DFT results

| crystal | space group | case | functional | remark | result | expt. |
|---|---|---|---|---|---|---|
| BaFeTeO₆ | P312 | - | r²SCAN | - | lattice parameter c 5.780 Å; density ρ 5.175 g/cc | - |
| VTl₂F₄ | I4/mmm | - | GGA-PBEsol | doubtful | lattice parameter c 14.48 Å | - |
| BaSbO₃ | R3̄ | -2.25% (112̄0) biaxial strain | HSE | - | lattice parameter c 14.29 Å; density ρ 6.897 g/cc; avg. NN distance rNN 2.164 Å; shortest bond length from O to its first coordination sphere 1.980 Å; longest O–X distance (X = first-shell neighbor) 2.251 Å; perpendicular strain ε⊥ along the (112̄0) normal 2.017 % | - |
| silver aluminum sulfide | P3m1 | -0.5% (101̄0) biaxial strain | HSE | - | lattice parameter c 6.824 Å; density ρ 4.520 g/cc; avg. NN distance rNN 2.405 Å; shortest bond length from S to its first coordination sphere 2.372 Å; longest S–X distance (X = first-shell neighbor) 2.713 Å; perpendicular strain ε⊥ along the (101̄0) normal 0.390 % | unstrained AgAlS2 (chalcopyrite, I-42d): density = 3.94 g/cm³; unstrained AgAlS2 (P3m1): a = 3.5, c = 6.84 Å (diffraction) |
| Ru₂Ga₃ | I4/mmm | +1.5% strain applied along the [100] axis | r²SCAN | - | lattice parameter c 14.18 Å; density ρ 9.856 g/cc; avg. NN distance rNN 2.583 Å; shortest bond length from Ru to its first coordination sphere 2.561 Å; longest Ru–X distance (X = first-shell neighbor) 3.157 Å; ⟨ε⊥⟩ -0.455 % | - |
| B₂PAs | P4̄m2 | -2.4% strain applied along the [100] axis | r²SCAN | - | lattice parameter c 4.686 Å; density ρ 4.270 g/cc; avg. NN distance rNN 1.982 Å; shortest bond length from B to its first coordination sphere 1.958 Å; longest B–X distance (X = first-shell neighbor) 2.050 Å; ⟨ε⊥⟩ 0.275 % | - |
| bct indium | - | +1.5% (100) biaxial strain | r²SCAN | - | lattice parameter c 5.158 Å; density ρ 7.126 g/cc; avg. NN distance rNN 3.180 Å; shortest bond length from In to its first coordination sphere 3.180 Å; longest In–X distance (X = first-shell neighbor) 3.441 Å; perpendicular strain ε⊥ along the (100) normal -1.139 % | unstrained In (In type, tI2, I4/mmm): a = 3.253, c = 4.947 Å (298 K); unstrained In (face-centred tetragonal, I4/mmm): density = 7.31 g/cm³ (293 K) |
| ZrP₂O₆F₂ | P3̄m1 | - | r²SCAN+D3(BJ) | doubtful | lattice parameter c 5.807 Å | - |
| Ba2LaNbO6 | I4/m | +0.8% uniaxial strain along [100] | HSE | - | lattice parameter c 8.718 Å; density ρ 6.219 g/cc; avg. NN distance rNN 2.186 Å; shortest bond length from La to its first coordination sphere 2.364 Å; longest La–X distance (X = first-shell neighbor) 2.391 Å; ⟨ε⊥⟩ -0.240 % | - |
| tin monoxide | Pmn2₁ | -1% (001) biaxial strain | r²SCAN+rVV10 | doubtful | lattice parameter c 4.067 Å | - |
| Ge₂BiNbO₆ | R3 | - | r²SCAN+rVV10 | doubtful: two programs disagree under rVV10 | lattice parameter c 18.78 Å | - |
| Al₄GeAs₂Se | I4̄2m | - | HSE | doubtful: two programs disagree under PBEsol | lattice parameter c 11.48 Å | - |